| compound | space group | case | method | remark | volume [Å^3/atom] | lab value |
|---|---|---|---|---|---|---|
| rocksalt KI | - | - | TPSS | - | 47.3 | volume 43.78 Å³/atom (diffraction) |
| Ba2YNbO6 | Fm-3m | -3% uniaxial strain along [111] | MACE-MPA-0 (machine-learned potential) | - | 15.5 | unstrained Ba2YNbO6 (Fm-3m): volume 14.99 Å³/atom (diffraction) |
| WMoSe2Te2 | Imm2, no. 44 | - | PBE+D3(BJ) | - | 22.1 | - |
| TiCrO3 | R32 | - | GGA-PBE | - | 10.1 | - |
| In2GaTe2Se | Immm, no. 71 | +3% uniaxial strain parallel to [010] | PET-MAD-S 1.6 (machine-learned potential) | - | 27.6 | - |
| TiWN | Cm, no. 8 | (001)-plane biaxial strain: -1.5% | PET-OMAD-S (machine-learned potential) | - | 11.7 | - |
| SrCaTiZrO6 | F-43m, no. 216 | - | rigid-ion Morse (force field) | - | 12.9 | - |
| HfSiC2 | P3m1, no. 156 | - | optB86b-vdW | - | 13.1 | - |
| Ta2NbN3 | Pmc2_1, no. 26 | - | MACE-MPA-0 (machine-learned potential) | - | 11.4 | - |
| Nb3Mo3C4 | P4mm, no. 99 | - | GGA-PBEsol | - | 12.0 | - |
| RbHg4As3 | P4/mmm, no. 123 | - | PET-OMat-S (machine-learned potential) | doubtful: it relaxed to a cell whose proportions differ from the given one's by over 8% | 27.8 | - |
| LaBiAl2O6 | P4/mmm, no. 123 | - | SevenNet-l3i5 (machine-learned potential) | - | 11.0 | - |
| CuHg4P3 | P-6m2 | at 1 GPa | PET-OMat-S (machine-learned potential) | - | 21.5 | - |
| MnTe | P6_3/mmc, no. 194 | - | MACE-MPA-0 (machine-learned potential) | - | 23.9 | volume 24.89 Å³/atom (diffraction) |
| ZrTiH4 | C2/m, no. 12 | - | GGA-PBEsol | - | 8.0 | - |
| cubic Cs2AgInCl6 | - | -1% uniaxial strain parallel to [111] | MACE-MPA-0+D3(BJ) (machine-learned potential) | - | 29.2 | unstrained Cs2AgInCl6 (Fm-3m): volume 28.68 Å³/atom (213 K, diffraction) |